{"formula": "Ti3Zn2Ga", "sg": "P4/mmm", "case": "-0.75% biaxial strain in the (001) plane", "xc": "HISS", "theoretical E_gap [eV]": 0.00}
{"formula": "monoclinic BaZnIn", "sg": "C2/m, monoclinic", "xc": "PBEsol", "theoretical E_gap [eV]": 0.00}
{"formula": "rhombohedral Sr3As2O8", "sg": "R-3m, rhombohedral", "xc": "HSE06", "theoretical E_gap [eV]": 6.15}
{"formula": "tetragonal Lu2TiNbGe2", "sg": "P-4m2, tetragonal", "xc": "HISS", "theoretical E_gap [eV]": 0.00}
{"formula": "Ga3Al2As4Sb", "sg": "R3m", "xc": "HSE03", "theoretical E_gap [eV]": 0.51}
{"formula": "rhombohedral lithium hexachlorohafnate", "sg": "R-3, rhombohedral", "xc": "HSE12s", "theoretical E_gap [eV]": 5.66}
{"formula": "corundum V2O3", "sg": "R-3c", "xc": "HSE06", "remark": "doubtful: it relaxed to a cell whose proportions differ from the given one's by over 8%", "theoretical E_gap [eV]": 1.10, "expt.": "V2O3 (C2/c): band gap 0.6 eV (at an unstated temperature)"}
{"formula": "orthorhombic Na2SiP2", "sg": "Ibam, orthorhombic", "xc": "HLE17", "theoretical E_gap [eV]": 1.56}
{"formula": "tetragonal TiCo3Ga4", "sg": "P4/mmm, tetragonal", "case": "fixed MnCo3Ga4 cell", "xc": "PBEsol+SOC", "theoretical E_gap [eV]": 0.00}
{"formula": "A15 V3Au", "sg": "Pm-3n, cubic", "case": "ε_biax = -1.2% in the (001) plane", "xc": "PBEsol+SOC", "theoretical E_gap [eV]": 0.00, "expt.": "unstrained V3Au (A15, Pm-3n): band gap 0 eV (a metal, no gap)"}
{"formula": "orthorhombic silver tetrathiophosphate", "sg": "Pmn2_1, orthorhombic", "case": "ε_biax = +1.5% in the (001) plane", "xc": "r²SCAN+D3(BJ)-ATM", "theoretical E_gap [eV]": 1.53, "expt.": "unstrained Ag3PS4 (Pmn21): band gap 2.43 eV (powder, diffuse reflectance)"}
{"formula": "NaO2Cl", "sg": "C2/c", "case": "-0.5% uniaxial strain along [001]", "xc": "r²SCAN+D3(BJ)", "theoretical E_gap [eV]": 2.90}